DFT results

DFT-PBEsol run on rock-salt HfC [Fm-3m], (110) surface, 8.1 Å film finished: average DOS within approximately ±0.2 eV of the Fermi level = 0.409 states/eV per atom
vdW-DF-C09 run on MgMnGe [P4/nmm] finished: average DOS within approximately ±0.2 eV of the Fermi level = 0.573 states/eV per atom, spin polarization near EF = -25.28 %, largest local spin magnetic moment μ_spin = 2.203 μB; vs experiment: ordered moment = 2.9 μB (powder, for Mn, 2 K, neutron diffraction)
DFT-r2SCAN run on CoCuSi4 [R-3m] finished: average DOS within approximately ±0.2 eV of the Fermi level = 0.255 states/eV per atom
DFT-PBEsol run on HfWO4(010) [Pmmm], 10.3 Å slab finished: average DOS within approximately ±0.2 eV of the Fermi level = 0.656 states/eV per atom
vdW-DF-cx run on ZrTiN2 [P-6m2], (11-20) surface, 6.1 Å film finished: average DOS within approximately ±0.2 eV of the Fermi level = 0.558 states/eV per atom
DFT-PBEsol run on ZrTiSi2(100) [Pmn21], 3.7 Å slab finished: average DOS within approximately ±0.2 eV of the Fermi level = 0.735 states/eV per atom
DFT (LDA) run on YTi2Ga4(101) [I4/mmm], 4.2 Å slab finished: average DOS within approximately ±0.2 eV of the Fermi level = 1.637 states/eV per atom
DFT-PBEsol run on TiNbRu4Al2 [R-3m], (11-20) surface, 6.4 Å film finished: average DOS within approximately ±0.2 eV of the Fermi level = 0.668 states/eV per atom
DFT-PBE run on zirconium(111) [Fm-3m], 5.1 Å slab finished: average DOS within approximately ±0.2 eV of the Fermi level = 1.935 states/eV per atom
DFT-PBEsol run on NbRu2Al [Fm-3m] finished: average DOS within approximately ±0.2 eV of the Fermi level = 0.081 states/eV per atom
r²SCAN+SOC run on Ta2AsP(11-20) [P-6m2], 10.0 Å slab finished: average DOS within approximately ±0.2 eV of the Fermi level = 0.460 states/eV per atom
DFT-PBEsol run on InAlNSb [P3m1] finished: average DOS within approximately ±0.2 eV of the Fermi level = 0.241 states/eV per atom
DFT (LDA) run on Hf2Ta3(100) [C2/m], 20.7 Å slab finished: average DOS within approximately ±0.2 eV of the Fermi level = 1.264 states/eV per atom
DFT-PBE run on PtSeTe(10-10) [P-3m1], 17.0 Å slab finished: average DOS within approximately ±0.2 eV of the Fermi level = 0.425 states/eV per atom
DFT-r2SCAN run on ruthenium aluminide, (110) slab, thickness of about 12 Å, with substitution of the outermost Al by Mg finished: average DOS within approximately ±0.2 eV of the Fermi level = 0.998 states/eV per atom
DFT-PBE run on TaNbGa6(010) [C2/m], 7.7 Å slab finished: average DOS within approximately ±0.2 eV of the Fermi level = 0.537 states/eV per atom
DFT-r2SCAN run on Pt5PdSi3(100) [C2], 18.4 Å slab (remark: doubtful) finished: average DOS within approximately ±0.2 eV of the Fermi level = 0.349 states/eV per atom
DFT-PBE run on NbIr3, (111) slab, around 9 Å in thickness finished: average DOS within approximately ±0.2 eV of the Fermi level = 0.821 states/eV per atom
DFT-PBEsol run on ZrMoP2 [Imm2], (010) surface, 6.8 Å film finished: average DOS within approximately ±0.2 eV of the Fermi level = 0.663 states/eV per atom
DFT-PBEsol run on Lu2Pt2BiSb [R3m] (remark: doubtful) finished: average DOS within approximately ±0.2 eV of the Fermi level = 0.032 states/eV per atom
LDA (VWN) run on rock salt titanium nitride [Fm-3m] finished: average DOS within approximately ±0.2 eV of the Fermi level = 0.393 states/eV per atom, average band velocity magnitude at EF = 7.451 10⁵ m/s
DFT (LDA) run on TiMoN(110) [I41md], 7.4 Å slab finished: average DOS within approximately ±0.2 eV of the Fermi level = 0.849 states/eV per atom
DFT-PBE run on Ag2In5, (001) slab, approx. thickness: 7 Å, orientation: {210} (parent cubic basis) (remark: doubtful) finished: average DOS within approximately ±0.2 eV of the Fermi level = 0.389 states/eV per atom
DFT-PBEsol run on InBP2 [R3m] finished: average DOS within approximately ±0.2 eV of the Fermi level = 0.098 states/eV per atom